Calculated properties

1. EuB6 (space group Pm-3m): r2SCAN+D4 bulk modulus 160 GPa; vs experimental value: bulk modulus 157 GPa (single crystal, 298 K, X-ray compression)
2. honeycomb Li2IrO3: HSEsol bulk modulus 110 GPa; vs experimental value: bulk modulus 106 GPa (single crystal, synchrotron single-crystal XRD to 3.8 GPa)
3. NaBrO3 (space group P213): MS2 bulk modulus 30 GPa; vs experimental value: bulk modulus 30.9 GPa (single crystal, 298 K, from single-crystal elastic constants)
4. Al (space group Fm-3m): PET-OMAD, Reuss's bound at 300 K, on a structure that the potential relaxed and DFT didn't bulk modulus 73 GPa; vs experimental value: bulk modulus 75.5 GPa (293 K)
5. spinel ZnCr2O4: PBE0 bulk modulus 202 GPa; vs experimental value: bulk modulus 183.1 GPa (spinel)
6. Cs2AgBiCl6 double perovskite: vdW-DF-cx bulk modulus 29 GPa
7. bcc W: vdW-DF-cx bulk modulus 326 GPa; vs experimental value: bulk modulus 311 GPa (293 K)
8. hexagonal Lu (space group #194): r2SCAN0 bulk modulus 50 GPa; vs experimental value: bulk modulus 48 GPa (293 K, adiabatic)
9. cubic LaRu4Sb12 (space group #204): r2SCAN+D3 bulk modulus 109 GPa; vs experimental value: bulk modulus 98 GPa
10. eitelite Na2Mg(CO3)2: r2SCAN, Reuss's bound at 300 K bulk modulus 64 GPa; vs experimental value: bulk modulus 68.6 GPa (single crystal, synchrotron single-crystal XRD in a diamond-anvil cell)
11. cubic Y2O3 (space group #206): vdW-DF2 bulk modulus 130 GPa; vs experimental value: bulk modulus 150 GPa (cubic)
12. zinc-blende GaSb (space group F-43m): PBE0 bulk modulus 55 GPa; vs experimental value: bulk modulus 56.3 GPa (zincblende)